Q: What does r2SCAN+rVV10 give for Bi11 Gd1 Ge12 Te36 (P3)?
A: The bulk modulus K is 25 GPa.

Q: What does DFT (r2SCAN) give for O4 Pa1 Sb1 (Pna2_1)?
A: The volume is 17 Å³/atom.

Q: What does hybrid DFT (HSE06) give for mercury telluride (Pa-3)?
A: The calculated E_gap is 0.0 eV.
Experiment gives HgTe (F-43m) a band gap of 0 eV (a semimetal, at an unstated temperature).

Q: What does r2SCAN+rVV10 give for Ta1 Te4 W1 (Pmn2_1)?
A: The volume is 26 Å³/atom.